Calculated properties

r²SCANh predicts that NaP3 (C2/m) has a photon energy at which the absorption coefficient reaches 10 μm⁻¹ of 1.062 eV, a reflectance at 589 nm of 53.12 %, a RI at 589 nm of 3.954, an absorption index k at 589 nm of 3.032, a RI at 193 nm of 1.395 and an absorption index k at 193 nm of 1.156.
SOGGA11-X gives HgBe7S6Se2 (P3m1) a photon energy at which the absorption coefficient reaches 10 μm⁻¹ of 6.010 eV, a reflectance at 589 nm of 13.84 %, a RI at 589 nm of 2.185, an absorption index k at 589 nm of 0.000, a RI at 193 nm of 2.719 and an absorption index k at 193 nm of 0.226.
r2SCAN predicts that La6IrO12 (R-3) (remark: doubtful: two programs disagree under PBEsol) has a photon energy at which the absorption coefficient reaches 10 μm⁻¹ of 1.821 eV, a reflectance at 589 nm of 25.41 % and an absorption index k at 589 nm of 0.958.
TASK predicts that strontium hafnium sulfide (R-3) has a photon energy at which the absorption coefficient reaches 10 μm⁻¹ of 3.709 eV, a reflectance at 589 nm of 16.14 %, a RI at 589 nm of 2.343, an absorption index k at 589 nm of 0.000, a RI at 193 nm of 2.412 and an absorption index k at 193 nm of 0.989.
r²SCAN+D3(BJ) predicts that TeSe3O8 (Pm) (+1% uniaxial strain along [010]) has a photon energy at which the absorption coefficient reaches 10 μm⁻¹ of 4.308 eV, a reflectance at 589 nm of 14.16 %, a RI at 589 nm of 2.207, an absorption index k at 589 nm of 0.000, a RI at 193 nm of 2.164 and an absorption index k at 193 nm of 1.506.
PBE0 gives CuAu-ordered copper indium disulfide (-0.8% biaxial strain in the (001) plane) a photon energy at which the absorption coefficient reaches 10 μm⁻¹ of 2.593 eV, a reflectance at 589 nm of 22.65 %, a RI at 589 nm of 2.770, an absorption index k at 589 nm of 0.333, a RI at 193 nm of 2.442 and an absorption index k at 193 nm of 1.479. Measurements on unstrained CuInS2 (chalcopyrite, I-42d) find a refractive index of 2.6.
HSE06 predicts that CsNaO8BrCl (R3m) has a photon energy at which the absorption coefficient reaches 10 μm⁻¹ of 7.213 eV, a reflectance at 589 nm of 4.869 %, a RI at 589 nm of 1.566, an absorption index k at 589 nm of 0.000, a RI at 193 nm of 1.765 and an absorption index k at 193 nm of 0.006.
B3PW91 gives Ca2Si3O8 (C2/m) a photon energy at which the absorption coefficient reaches 10 μm⁻¹ of 8.126 eV, a reflectance at 589 nm of 6.706 %, a RI at 589 nm of 1.699, an absorption index k at 589 nm of 0.000, a RI at 193 nm of 1.858 and an absorption index k at 193 nm of 0.000.
HSE06 predicts that Sr3MoO6 (C2/m) (at 10 GPa) has a photon energy at which the absorption coefficient reaches 10 μm⁻¹ of 4.398 eV, a reflectance at 589 nm of 12.62 %, a RI at 589 nm of 2.102, an absorption index k at 589 nm of 0.000, a RI at 193 nm of 1.445 and an absorption index k at 193 nm of 0.803.
PBEsol predicts that Pb2SnTi3O9 (Cmmm) has a photon energy at which the absorption coefficient reaches 10 μm⁻¹ of 2.585 eV, a reflectance at 589 nm of 30.91 %, a RI at 589 nm of 3.503, an absorption index k at 589 nm of 0.059, a RI at 193 nm of 1.910 and an absorption index k at 193 nm of 2.143.
r2SCAN predicts that Ba2BiTaO6 (R-3) (at 2 GPa) has a photon energy at which the absorption coefficient reaches 10 μm⁻¹ of 3.580 eV, a reflectance at 589 nm of 16.68 %, a RI at 589 nm of 2.381, an absorption index k at 589 nm of 0.000, a RI at 193 nm of 1.958 and an absorption index k at 193 nm of 1.552.
GW (G₀W₀@PBEsol) predicts that MgAg2F8 (I422) has a photon energy at which the absorption coefficient reaches 10 μm⁻¹ of 4.410 eV, a reflectance at 589 nm of 7.701 %, a RI at 589 nm of 1.768, an absorption index k at 589 nm of 0.000, a RI at 193 nm of 2.145 and an absorption index k at 193 nm of 0.644.
HSE06 predicts that silver aluminium oxide (P63/mmc) (+2.4% biaxial strain in the (11-20) plane, other dimensions held) has a photon energy at which the absorption coefficient reaches 10 μm⁻¹ of 4.181 eV, a reflectance at 589 nm of 13.34 %, a RI at 589 nm of 2.151, an absorption index k at 589 nm of 0.000, a RI at 193 nm of 1.577 and an absorption index k at 193 nm of 1.256.
LAK predicts that carbon dioxide (P42/mnm) has a photon energy at which the absorption coefficient reaches 10 μm⁻¹ of 8.799 eV, a reflectance at 589 nm of 3.964 %, a RI at 589 nm of 1.497, an absorption index k at 589 nm of 0.000, a RI at 193 nm of 1.688 and an absorption index k at 193 nm of 0.000. In the lab, CO2 (solid, Pa-3) shows a refractive index of 1.41 (at 589 nm).
PBEsol predicts that AgAlSe2 (P-4m2) has a photon energy at which the absorption coefficient reaches 10 μm⁻¹ of 2.636 eV, a reflectance at 589 nm of 25.51 %, a RI at 589 nm of 2.989, an absorption index k at 589 nm of 0.371, a RI at 193 nm of 2.164 and an absorption index k at 193 nm of 2.106. In experiments on AgAlSe2 (chalcopyrite, I-42d), the refractive index is 2.47.
r²SCAN+rVV10 gives 8H-carborundum a photon energy at which the absorption coefficient reaches 10 μm⁻¹ of 5.047 eV, a reflectance at 589 nm of 20.45 %, a RI at 589 nm of 2.651, an absorption index k at 589 nm of 0.000, a RI at 193 nm of 3.962 and an absorption index k at 193 nm of 1.096. When SiC (6H, P63mc) is measured, the refractive index is 2.7.
SCAN+rVV10 gives CuCNTe (P63mc) a photon energy at which the absorption coefficient reaches 10 μm⁻¹ of 2.969 eV, a reflectance at 589 nm of 19.71 %, a RI at 589 nm of 2.572, an absorption index k at 589 nm of 0.230, a RI at 193 nm of 1.962 and an absorption index k at 193 nm of 1.113.
mBJ predicts that chromium disilicide (Fddd) (+2.25% shear strain between [010] and [100]) has a photon energy at which the absorption coefficient reaches 10 μm⁻¹ of 0.915 eV, a reflectance at 589 nm of 50.10 %, a RI at 589 nm of 4.346, an absorption index k at 589 nm of 2.502, a RI at 193 nm of 2.362 and an absorption index k at 193 nm of 3.930. In experiments on CrSi2 (P6222), the refractive index is 5.3 (film, optical constants measured by Bost and Mahan).
RS-DDH predicts that Mg2Lu2O5 (P63/mmc) has a photon energy at which the absorption coefficient reaches 10 μm⁻¹ of 6.570 eV, a reflectance at 589 nm of 7.683 %, a RI at 589 nm of 1.767, an absorption index k at 589 nm of 0.000, a RI at 193 nm of 2.123 and an absorption index k at 193 nm of 0.108.
HSE06 predicts that Cu4CdHgBr8 (Amm2) has a photon energy at which the absorption coefficient reaches 10 μm⁻¹ of 2.427 eV, a reflectance at 589 nm of 16.08 %, a RI at 589 nm of 2.300, an absorption index k at 589 nm of 0.272, a RI at 193 nm of 1.967 and an absorption index k at 193 nm of 0.769.
TM gives MgB2GeO6 (R-3) a photon energy at which the absorption coefficient reaches 10 μm⁻¹ of 5.881 eV, a reflectance at 589 nm of 9.073 %, a RI at 589 nm of 1.862, an absorption index k at 589 nm of 0.000, a RI at 193 nm of 2.246 and an absorption index k at 193 nm of 0.297.
LDA gives NiAs-type BaO (P63/mmc) (-2.4% biaxial strain in the (11-20) plane, other dimensions held) a photon energy at which the absorption coefficient reaches 10 μm⁻¹ of 3.653 eV, a reflectance at 589 nm of 16.40 %, a RI at 589 nm of 2.361, an absorption index k at 589 nm of 0.000, a RI at 193 nm of 2.393 and an absorption index k at 193 nm of 1.190. Experiment gives unstrained BaO (rock-salt, Fm-3m) a refractive index of 1.98 (at 589 nm).
SCAN gives B4NPAs2 (P-4m2) a photon energy at which the absorption coefficient reaches 10 μm⁻¹ of 3.894 eV, a reflectance at 589 nm of 25.86 %, a RI at 589 nm of 3.065, an absorption index k at 589 nm of 0.114, a RI at 193 nm of 4.140 and an absorption index k at 193 nm of 2.531.
TASK predicts that chalcopyrite magnesium silicon arsenide has a photon energy at which the absorption coefficient reaches 10 μm⁻¹ of 3.340 eV, a reflectance at 589 nm of 23.70 %, a RI at 589 nm of 2.898, an absorption index k at 589 nm of 0.000, a RI at 193 nm of 1.895 and an absorption index k at 193 nm of 2.460.